Computed values

compound; symmetry; system; functional; remark; result; measured
WCrNi; Imma; -1% biaxial strain in the (010) plane; DFT (r2SCAN); -; "longest distance from Cr to its first shell of neighbours 2.363 Å; strain normal to the (010) plane 1.087 %"; -
Sr2AsCl; R-3m; -; GLLB-SC; -; theoretical band gap 3.23 eV; -
Sc4SnSe3; Cmmm, #65; -0.75% isotropic strain within the (010) plane; DFT (r2SCAN); -; "longest distance from Sc to its first shell of neighbours 2.820 Å; strain normal to the (010) plane 0.219 %"; -
Ga2AlP3; C222; -; DFT (PBEsol); -; formation energy -0.46 eV/atom; -
C6H18B3Cl6N3Pb3; R3c, #161; -; SevenNet-0+D3(BJ) (machine-learned potential); without LO-TO splitting; highest zone-center phonon frequency 3334 cm-1; -
Tl2MgCl2I2; I4/mmm; at 1.5 GPa; DFT (PBEsol); -; "elastic constant C33 59.41 GPa; elastic constant C44 6.81 GPa; Poisson's ratio (Hill average) 0.322; longitudinal speed of sound in a polycrystal 2.892 km/s; transverse speed of sound in a polycrystal 1.481 km/s; elastic Debye temperature 161.0 K"; -
Ag6CdIn; P4/mmm; -; WC; -; formation energy -0.06 eV/atom; -
SbS2; C2/m, #12; +1.5% isotropic strain within the (001) plane; r²SCAN+D3(BJ); -; "longest distance from S to its first shell of neighbours 2.755 Å; strain normal to the (001) plane -1.943 %"; -
Ni3CuInBi; P-6m2, #187; -; PET-OMat-S (machine-learned potential); doubtful: the cell is unstable against strain in DFT; "elastic constant C11 65.58 GPa; elastic constant C12 219.6 GPa; elastic constant C13 53.14 GPa; elastic constant C33 205.6 GPa; elastic constant C44 0.97 GPa"; -
Ag2GeTe3; Cmc21, #36; -4.5% isotropic strain within the (100) plane; CHGNet 0.3.0 (machine-learned potential); doubtful: it relaxed to a cell whose proportions differ from the given one's by over 8%; volume 30.5 Å³/atom; -
H4MnBi3NS6; R3, #146; -; hybrid DFT (HSE06); -; theoretical band gap 2.12 eV; -
ordered SnS0.25Se0.75; C2/m, #12; -; PET-MAD-S 1.6 (machine-learned potential); -; volume 26.7 Å³/atom; -
VPtAl; P63/mmc; spins alternating (0001) planes; DFT (r2SCAN); doubtful: this method may have relaxed the cell to another structure than the given one; "density of states within about 0.4 eV of the Fermi level 0.621 states/eV per atom; spin polarisation near the Fermi level -20.12 %; largest spin moment on one atom 2.059 μB; energy relative to the ferromagnetic start -180.9 meV per V atom"; -
Au6In5; C2/m, #12; -3% [100] uniaxial strain; TM; doubtful: it relaxed to a cell whose proportions differ from the given one's by over 8%; "density of states within about 0.4 eV of the Fermi level 0.315 states/eV per atom; energy relative to the unstrained cell 4.013 meV/atom; uniaxial stress, positive in tension -2.079 GPa"; -
KBe2BO3F2; R32; started as R32; DFT (r2SCAN); -; volume 11.6 Å³/atom; volume = 11.78 Å³/atom (diffraction)
Al2Pt3Cu2; R3m, #160; -; EAM (force field); doubtful: it relaxed to a cell whose proportions differ from the given one's by over 8%; "elastic constant C44 39.13 GPa; Poisson's ratio (Hill average) 0.367; longitudinal speed of sound in a polycrystal 4.113 km/s; transverse speed of sound in a polycrystal 1.884 km/s; elastic Debye temperature 260.1 K"; -
CsMg3CdSb3; Pmm2, #25; -; MACE-MPA-0 (machine-learned potential); -; lowest optical phonon at the zone centre (negative if imaginary) 34.43 cm⁻¹; -
Ti3VC4; Cmmm, #65; -; DFT (r2SCAN); -; density of states within about 0.2 eV of the Fermi level 0.300 states/eV per atom; -
YbI2; Pnnm, #58; under +3.6% shear between [001] and [100]; hybrid DFT (HSE06); "doubtful: two programs disagree under PBEsol; 4f levels left out"; theoretical smallest direct gap 4.644 eV; -
NiAgCu6; P2/m; at 2.5 GPa; EAM (force field); -; volume 12.3 Å³/atom; -
ordered Mg0.75Hg0.25S0.75Se0.25; Amm2, #38; -; hybrid DFT (HSE06); -; "theoretical smallest direct gap 2.508 eV; hole mass (harmonic mean over directions) 0.543 m_e"; -
In2CdTe2; P21/m; -; DFT (LDA); doubtful: it includes the strain energy of another functional's geometry; formation energy -0.15 eV/atom; -
ε-Ti2N; P42/mnm, #136; -1.5% [001] uniaxial strain; GFN1-xTB (tight binding); -; volume 12.3 Å³/atom; unstrained Ti2N (P42/mnm): volume = 12.37 Å³/atom (diffraction)
Cu3Au-type Pd3Sn; -; -; DFT (PBEsol); doubtful: two programs disagree under PBEsol; refractive index at 193 nm 1.516; -